GGA-PBE gives bismuth tantalate (BiTaO4) [No. 65] a calculated VBM–CBM gap of 1.9 eV. Measurements on BiTaO4 (phase not stated) find a band gap of 2.7 eV.

HSE06@PBE gives Ga2Tl2SeTe3 [No. 42] (-1.5% [100] uniaxial strain) a calculated direct gap Eg,dir of 0.580 eV.

PET-OMat-S (machine-learned potential) predicts that TiFe [Pm-3m] (+3.6% biaxial strain in the (001) plane, other dimensions held) has a strain energy per atom of 42.95 meV/atom and an average of the two in-plane principal stresses (tension taken as positive) of 13.81 GPa.

vdW-DF-cx gives Ge2SbGaTe5 [No. 156] (remark: doubtful: it includes the strain energy of another functional's geometry) a heat of formation of -0.1 eV atom⁻¹.

r2SCAN+rVV10 predicts that ZrWTa4C6 [No. 156] (remark: doubtful: it includes the strain energy of another functional's geometry) has a heat of formation of -0.6 eV atom⁻¹.

r²SCAN gives HgCa2B2O6 [No. 166] a heat of formation of -2.4 eV atom⁻¹.

GGA-PBEsol predicts that ferroelectric cesium dihydrogen phosphate has a shortest center-to-vertex distance in the P coordination polyhedron of 1.517 angstrom and a longest center-to-vertex distance in the P coordination polyhedron of 1.575 angstrom.

GGA-PBE gives L12 Rh3Ta a volume per atom of 15 A^3/atom. In experiments on it, the volume is 14.38 Å³/atom (diffraction).

r²SCAN predicts that WVSb2 [No. 164] (remark: doubtful: it includes the strain energy of another functional's geometry) has a heat of formation of 0.3 eV atom⁻¹.

LDA predicts that a sheet of SnSeS (+3% biaxial strain in its plane) has a strain energy per atom of 19.31 meV/atom and an average in-plane stress σ2D (+ tensile, − compressive) of 2.365 N/m.

LDA (VWN) predicts that an ultrathin sheet of SnTiSe4 (under an in-plane biaxial strain of +2.4%) has a calculated VBM–CBM gap of 0.0 eV.

LDA predicts that hexagonal chromium disilicide has a calculated direct gap Eg,dir of 0.531 eV. As measured, it has a smallest direct gap of 0.67 eV (optical absorption).

GGA-PBEsol predicts that Fe9PtSn2 [Cmmm] (+3.6% uniaxial strain along [100], other dimensions held) has an avg. NN distance rNN of 2.604 angstrom, a shortest center-to-vertex distance in the Pt coordination polyhedron of 2.621 angstrom and a longest center-to-vertex distance in the Pt coordination polyhedron of 2.724 angstrom.

LDA gives Be4I5Br3 [P1] (at 1 GPa) (remark: doubtful) a directionally averaged hole effective mass (harmonic mean) of 2.224 m0.

GGA-PBE predicts that 2H-SiGe has a calculated VBM–CBM gap of 0.4 eV. As measured, Si0.5Ge0.5 (alloy, amorphous) has an optical gap of 1.45 eV (film, hydrogenated a-Si,Ge:H, about 50 at.% Ge, glow discharge, Tauc plot).

GGA-PBE predicts that Sn2Co3Mn3 [No. 115] (ε_biax = -2.4% in the (001) plane, all other strains zero) has a net magnetic moment μ of 1.5 μB/atom.